DFT results

With GGA-PBEsol, we obtain for Hf2Zr2TiO10 (space group R-3m, no. 166) a calculated direct band gap of 2.093 eV.

Calculations on YTaO4 (space group I-4m2, no. 119) with GGA-PBEsol yield a calculated direct band gap of 2.999 eV. In the lab, YTaO4 (C2/c) shows a band gap of 5.0 eV (transmittance).

With HSE06, we obtain for elpasolite Cs2KBiCl6 a calculated direct band gap of 5.004 eV. Experiment gives Cs2KBiCl6 (Fm-3m) an optical gap of 3.35 eV (powder, diffuse reflectance).

With PBE+D3, we obtain for InGa3Se2S2 (space group P3m1, no. 156) (at 6 GPa) a calculated direct band gap of 1.229 eV.

Calculations on ZrS2 (space group P-3m1, no. 164) (-0.5% biaxial strain in the (0001) plane) with GW (G0W0 from PBEsol) yield a calculated direct band gap of 2.330 eV.

With HSE06@PBE, we obtain for a sheet of Hf4Se3S5 a calculated direct band gap of 1.516 eV.

With GW (G0W0 from PBE), we obtain for Mg2SSe (space group P4/mmm) a calculated direct band gap of 3.596 eV.

Calculations on SiO2 (space group Pccn) (+2% biaxial strain in the (100) plane) with HSE06@PBE yield a calculated direct band gap of 7.409 eV. Experimentally, unstrained SiO2 (P42/mnm) has an optical gap of 8.75 eV (single crystal, 290 K, optical absorption threshold).